GW (G₀W₀@PBE) gives ZnO (F-43m) (+2% biaxial strain in the (111) plane) a theoretical band gap E<sub>g</sub> of 1.67 eV. Experimentally, unstrained ZnO (zinc blende, F-43m) has a band gap of 3.27 eV.

PET-OMAD-S (machine-learned potential) gives trigonal GeSi<sub>3</sub> (P3m1) a second-order elastic constant C<sub>44</sub> of 40.77 GPa, a Poisson's ratio from the Hill-averaged bulk and shear moduli of 0.256, an empirical-model Hv of 7.296 GPa, a polycrystalline longitudinal sound velocity of 6.825 km s⁻¹, an aggregate shear-wave velocity V<sub>S</sub> of 3.909 km s⁻¹ and an elastic-constant Debye temperature T<sub>D</sub> of 471.7 K.

GGA-PBEsol predicts that cubic Sn<sub>3</sub>PbSe<sub>4</sub> (Pm-3m) has a volume per atom of 26.8 Å3/atom.

PET-OMAD-S (machine-learned potential) gives tetragonal TaVN (P4/nmm) a volume per atom of 11.3 Å3/atom.

MACE-MPA-0 (machine-learned potential) gives cubic Mo<sub>3</sub>Ag (Pm-3n) an arithmetic mean of the Voigt and Reuss shear moduli of 63.97 GPa, an isotropic Young's modulus in the Voigt–Reuss–Hill (VRH) scheme of 177.9 GPa, a second-order elastic constant C<sub>11</sub> of 412.8 GPa, a second-order elastic constant C<sub>12</sub> of 199.0 GPa, a second-order elastic constant C<sub>44</sub> of 44.77 GPa and a Poisson's ratio from the Hill-averaged bulk and shear moduli of 0.390.

PET-OMat-S (machine-learned potential) gives CsCl-type RuTi a heat of formation of -0.75 eV per atom. In experiments on it, the formation enthalpy is -154 kJ/mol (calorimetry).

GGA-PBE gives PbTiO3 (P4mm) (at 12 GPa) a volume per atom of 11.9 Å3/atom. In experiments on PbTiO3 (P4mm) at ambient pressure, the volume is 12.63 Å³/atom (diffraction).

GGA-PBEsol predicts that Cd2ZnTe3 (I-4m2) has an elastic-constant Debye temperature T<sub>D</sub> of 178.2 K.

WC predicts that cubic disodium telluride (Fm-3m) (biaxial ε<sub>∥</sub> = -2.4%, (001) plane) has a theoretical band gap E<sub>g</sub> of 2.13 eV.

PET-MAD-S 1.6 (machine-learned potential) predicts that tetragonal dilithium cyanamide (I4/mmm) (biaxial ε<sub>∥</sub> = +3%, (001) plane) has an E(ε) − E(0) of 4.203 meV atom⁻¹ and a half-trace of the in-plane stress tensor (compression negative) of 1.876 GPa.

DFT-LDA gives tetragonal CuAl<sub>3</sub> (I4/mmm) a volume per atom of 14.3 Å3/atom.

GGA-PBEsol gives alpha-sodium cobalt oxide (pressure: 10 GPa) a volume per atom of 8.7 Å3/atom.

GGA-PBEsol gives marcasite-type iron diselenide (Pnnm) (biaxial ε<sub>∥</sub> = +2.4%, (100) plane) a cell parameter a of 4.656 Å, a unit-cell parameter b of 5.831 Å, a lattice parameter c of 3.634 Å, a crystallographic density D<sub>x</sub> of 7.197 g/cc, a mean distance to the closest neighbouring atom of 2.368 Å and a shortest Fe–X distance (X in the first shell) of 2.368 Å. In experiments on FeSe2 (Pnnm), a = 4.801, b = 5.787, c = 3.586 Å (single crystal, on the paper's own axes). In experiments on unstrained FeSe2 (Pnnm), the density is 7.134 g/cm³ (300 K).

GGA-PBEsol predicts that trigonal InAlSb<sub>2</sub> (P3m1) (remark: without LO-TO splitting) has an ω<sub>max</sub>(Γ) of 305 cm^-1.

RPBE predicts that marcasite-type RuAs2 (Pnnm) has a theoretical minimum direct energy gap of 0.834 eV.

GGA-PBEsol gives LuNbO4 (I41/amd) a bulk modulus B of 143 GPa.

BLYP gives c-boron monoarsenide an electron effective mass of 0.32 mₑ.

r²SCAN predicts that tetragonal AgRu<sub>3</sub> (I4/mmm) has an electronic density of states near the Fermi level (within about 0.2 eV) of 1.252 states/eV per atom and an average Fermi velocity of 3.823 10⁵ m/s.

r²SCAN gives hexagonal ruthenium monoaluminide (P-6m2) (lattice parameters set to RuCu values) an intrinsic resistivity at 300 K of 10.7 μΩ·cm. As measured, unstrained RuAl (Pm-3m) has a resistivity of 14.3 μΩ cm (polycrystal, 300 K, van der Pauw).

GGA-PBEsol predicts that trigonal TaVC (P3m1) has a cell parameter a of 2.995 Å, a lattice parameter c of 4.699 Å, a crystallographic density D<sub>x</sub> of 11.09 g/cc and a mean distance to the closest neighbouring atom of 2.077 Å.

GGA-PBEsol predicts that rhombohedral Al4C3 (R-3m) (at 4 GPa) has a cell parameter a of 3.312 Å, a lattice parameter c of 24.78 Å, a crystallographic density D<sub>x</sub> of 3.046 g/cc, a mean distance to the closest neighbouring atom of 1.951 Å, a shortest Al–X distance (X in the first shell) of 1.905 Å and a longest Al bond length in the first coordination shell of 2.152 Å. Experimentally, Al4C3 (R-3m) at ambient pressure has a = 3.33, c = 24.89 Å (X-ray diffraction). Experimentally, Al4C3 (hexagonal, R-3m) at ambient pressure has a density of 2.95 g/cm³ (298 K).

PET-OMAD-S (machine-learned potential) gives tetragonal lanthanum aluminum germanide (I4<sub>1</sub>md) (biaxial ε<sub>∥</sub> = +3.6%, (001) plane) an E(ε) − E(0) of 19.85 meV atom⁻¹ and a half-trace of the in-plane stress tensor (compression negative) of 3.649 GPa.

GGA-PBEsol gives Pt2Si (I4/mmm) (+1.12% shear strain between [100] and [001]) a mean distance to the closest neighbouring atom of 2.452 Å, a shortest Pt–X distance (X in the first shell) of 2.452 Å and a longest Pt bond length in the first coordination shell of 2.970 Å.

GGA-PBEsol gives tetragonal cesium hydrogen fluoride a directionally averaged hole effective mass (harmonic mean) of 2.564 mₑ, an arithmetic mean of the Voigt and Reuss shear moduli of 8.36 GPa, an isotropic Young's modulus in the Voigt–Reuss–Hill (VRH) scheme of 22.25 GPa, a second-order elastic constant C<sub>11</sub> of 30.95 GPa, a second-order elastic constant C<sub>12</sub> of 19.25 GPa and a second-order elastic constant C<sub>13</sub> of 14.03 GPa.